Calculated properties

According to DFT (LDA), zinc-blende magnesium selenide has a cell volume per atom of 25.3 Å³/atom.

According to DD-r2SCANH, Sr2ScSbO6 in #87 (-0.8% biaxial strain in the (110) plane) has a computed lowest direct bandgap of 7.003 eV.

According to PBE0+SOC, SrBi2O4 in #12 (-0.75% biaxial strain in the (100) plane) has a computed energy band gap of 4.30 eV.

According to DFT-HSE06, Pb4SiGe3 in Pmm2 has an electronic density of states near the Fermi level (within about 0.2 eV) of 0.335 states/eV per atom.

According to DFT-HSE06, ordered Mg0.75Hg0.25S in #65 (+1.8% shear strain between [100] and [010]) has a computed energy band gap of 1.15 eV.

At the DFT-r2SCAN level, CuAl3 in #223 shows an electron-phonon mass enhancement parameter λ of 0.812 and an electronic mean free path ℓ at room temperature of 6.222 nm.

According to DFT-HSE06, Sn4CGe3 in Amm2 has an electronic density of states near the Fermi level (within about 0.2 eV) of 0.188 states/eV per atom.

According to DFT-PBEsol, Cu3Zn2Sb in #164 has a lowest optical-branch frequency at the BZ center (negative for an imaginary mode) of 59.69 cm⁻¹.

According to vdW-DF2, Rh2PdZn3 in #123 (+0.5% biaxial strain in the (100) plane) has a cell volume per atom of 15.4 Å³/atom.

In the lab, Ag2FeSnS4 (I-42m) shows a volume of 22.57 Å³/atom (diffraction). At the MACE-MPA-0 (machine-learned potential) level, Ag2FeSnS4 in Fmm2 shows a cell volume per atom of 23.1 Å³/atom.

According to DFT (LDA), Mg2Zn2STe3 in Pmm2 (+3% uniaxial strain along [100], other dimensions held) has a strain-induced change in total energy of 5.666 meV per atom and a uniaxial stress σ (positive in tension) of 2.160 GPa.

According to DFT-HSE06, Ni4Zn3Al in #139 (at 5 GPa) has a computed energy band gap of 0.00 eV.

At the DFT-PBEsol level, TaNbMoRh in #216 shows a θ_D from the mean sound velocity of 362.3 K.

At the PET-OMat-S (machine-learned potential) level, V3NbC2N2 in #25 shows a bulk elastic modulus of 313 GPa.

At the r2SCAN+D3(BJ) level, MoW3S4Se4 in #1 shows an average bond length from W to its 6 closest atoms of 2.465 angstrom.

At the PBEsol+SOC level, MgAu3 in I4/mmm shows an electronic density of states near the Fermi level (within about 0.2 eV) of 0.311 states/eV per atom and a mean carrier speed at the Fermi energy of 10.72 10⁵ m/s.